First-principles data

cesium cadmium nitrite (#146) by HSE06 → theoretical minimum direct energy gap 4.23 eV, theoretical energy gap including spin-orbit interaction 4.20 eV
BaCu2O2 (#141) by HSE06 → theoretical minimum direct energy gap 2.58 eV
sodium lanthanum sulfate (#2) by HSE06 → theoretical minimum direct energy gap 7.44 eV, theoretical density 3.85 g/cm3, energy above the convex hull of competing phases -15 meV atom⁻¹
Sc7NbMo12O48 (#1) by HSE06 → theoretical minimum direct energy gap 0.67 eV
MgBe2Te3 (#36) by HSE06 → theoretical minimum direct energy gap 3.33 eV, theoretical energy gap including spin-orbit interaction 2.84 eV
Lu8AgGe3O20 (#1) by HSE06 → theoretical minimum direct energy gap 2.05 eV
germanium diselenide (#43) by HSE06+D3 → theoretical minimum direct energy gap 2.52 eV, theoretical energy gap including spin-orbit interaction 2.40 eV, theoretical density 4.58 g/cm3, energy above the convex hull of competing phases 20 meV atom⁻¹ [lab value: GeSe2 (P21/c): band gap = 2.5 eV (crystalline); GeSe2 (amorphous): optical gap = 2.2 eV (optical absorption); GeSe2 (orthorhombic): density = 4.345 g/cm³]
zinc arsenate (#14) by HSE06 → theoretical minimum direct energy gap 4.56 eV, theoretical density 4.48 g/cm3, energy above the convex hull of competing phases 12 meV atom⁻¹ [lab value: Zn3(AsO4)2 (phase not stated): density = 4.913 g/cm³ (288 K)]
Mg2Te3O8 (C2/c) by HSE06 → theoretical minimum direct energy gap 4.85 eV, theoretical energy gap including spin-orbit interaction 4.76 eV
Cu2InGaSeS3 (#1) by HSE06 → theoretical minimum direct energy gap 1.50 eV
Ca2InCl5 (#63) by HSE06 → theoretical minimum direct energy gap 4.83 eV
vysotskite (palladium sulfide) by HSE06 → theoretical minimum direct energy gap 1.06 eV, theoretical energy gap including spin-orbit interaction 0.86 eV [lab value: optical gap = 1.6 eV (at an unstated temperature), band gap = 1.6 eV (approximate, n-type)]